First-principles data

Compound; Symmetry; Case; Theory; Remark; Highest Γ-point phonon frequency [1/cm]; expt.
theophrastite (H2NiO2); -; (0001) in-plane biaxial strain of +1.5%, no out-of-plane cell relaxation; vdW-DF-C09; without LO-TO splitting; 3456; unstrained H2NiO2 (P-3m1): highest zone-centre phonon 3639 cm⁻¹ (powder, 295 K, infrared absorption)
ordered AlSb0.25P0.75; P-43m; -; GGA-PBE; without LO-TO splitting; 401; -
TlCuO; Cmme; -; GGA-PBEsol; without LO-TO splitting; 761; -
InAlSe3; P6_3/mmc; -; SevenNet-0 (machine-learned potential); without LO-TO splitting; 324; -